Simulation summary

## PbHfO₃ [Pna2₁, No. 33]
r2SCAN results
ΔEf: -2.75 eV per atom

## NdCu2In [Fm-3m], (110) surface
RPBE results
ΔE_H (RPBE): -0.63 eV
RPBE-calculated adsorption energy E_ads for CH₃: 0.44 eV
RPBE adsorption energy difference ΔE_H − ΔE_CH₃: -1.07 eV

## BaZnOS [Cmcm, No. 63]
HSE06 results
calculated band-gap energy: 3.41 eV
lab value: optical gap 3.9 eV (give or take 0.3, at an unstated temperature, by diffuse-reflectance spectroscopy)

## FeGa₂ [I4/mmm, No. 139]
r2SCAN results
cell volume per atom: 13.4 Å^3/atom

## anti-CdCl2-type Cs2O [R-3m]
DD-r2SCANH with spin-orbit coupling results
DD-r²SCANH Eg(min. direct) − Eg(fundamental): 0.65 eV

## baddeleyite-type NbON [P21/c]
r2SCAN+rVV10 results
calculated band-gap energy: 1.96 eV
lab value: NbON (P21/c): band gap 2.1 eV (film)

## LiPtAl₂ [Fm3̄m, No. 225], (110)-oriented surface
r2SCAN results
specific surface energy: 1.28 J m⁻²

## cubic perovskite AgMgF₃, (110)-oriented surface
r2SCAN results
remark: may be polar
specific surface energy: 1.81 J m⁻²

## CoIr3 [Pm-3m]
r2SCAN results
net spin moment: 0.00 μB per atom

## CuI with 10^15 selenium dopant atoms per cubic centimetre, synthesized at 250 °C with the anion share set to 0.85
HSE (33% exact exchange) defect energies in mass action results
remark: an upper limit
log₁₀ of the concentration of compensating charges in cm⁻³: 12

## La-first Y₃Si₅/Si interface with 1/3 Ga in plane 1 and a doping concentration of 2.5 × 10²⁰ cm⁻³
Our DFT code (PBE) results
n-type Schottky barrier height: 0.435 eV
work of separation (WoS): 2.76 J m⁻²
Fermi-level penetration into the slab's own bands: 0.00 eV
log₁₀ of the contact resistivity for p-type doping: -8.95 Ω cm²

## KIn₃Cl₄ [P2₁/m, No. 11]
r2SCAN+rVV10 results
net spin moment: 0.00 μB per atom

## CaLu₃O₂N₂ [P4/mmm, No. 123]
PBE results
cell volume per atom: 13.4 Å^3/atom

## InSnF3 [P-1]
optB86b-vdW results
ΔEf: -2.10 eV per atom

## Tl₂Re₃Se₆ [C2/c, No. 15], pH: 7
a Pourbaix diagram (r2SCAN, with tabulated energies of ions and oxides) results
energy above the Pourbaix hull at pH = 7 and E = 1.23 V: 3.47 eV per atom
proportion of atoms other than O and H forming aqueous or gaseous species at 1.23 V and pH 7: 82 %
volume ratio of oxygen-containing solid products to the parent phase at pH 7 and 1.23 V: 0.3

## double perovskite Cs₂CuSbCl₆
r2SCAN+rVV10 results
cell volume per atom: 27.4 Å^3/atom

## YNi₄Cd [F4̄3m, No. 216]
r2SCAN results
remark: the magnetic order is undecided
maximum on-site magnetic moment: 0.21 Bohr magnetons
μ_0M_s: 0.09 T
Fermi-level spin polarization magnitude: 32 %
E(lowest non-FM order) − E(FM): 2 meV per magnetic atom

## HgZn₃S₄ [I4̄2m, No. 121], (110)-oriented surface, against: water
HSE06, with the vacuum from r2SCAN+rVV10 results
ionisation potential at the HSE06 level: 6.59 eV
EA (HSE06): 4.16 eV

## cubic perovskite RbPaO₃, (100)-oriented surface
r2SCAN+rVV10 results
specific surface energy: 1.18 J m⁻²

## P-doped (10^17.85 cm⁻³) MoS₂ alloyed with 15% WS₂ and grown at 650 °C with an anion share of 0.7
VASP (PBEsol with hybrid band edges) results
remark: an upper limit
log₁₀ of the concentration of compensating charges in cm⁻³: 12

## Rb₂ZnSnTe₄ [I4̄2m, No. 121]
r2SCAN+rVV10 results
mass density: 5.19 g/cm3
formation energy ΔEcp relative to the most competing phases: -11 meV atom⁻¹
cohesive energy per atom: 2.88 eV per atom

## L12 Pd₃Sn [Pm3̄m, No. 221]
r2SCAN results
ΔEf: -0.50 eV per atom

## SrAlH₄I [P1̄, No. 2]
r2SCAN results
net spin moment: 0.00 μB per atom

## TiRe4OsN2 [R-3m], no spin
r2SCAN results
cell volume per atom: 12.1 Å^3/atom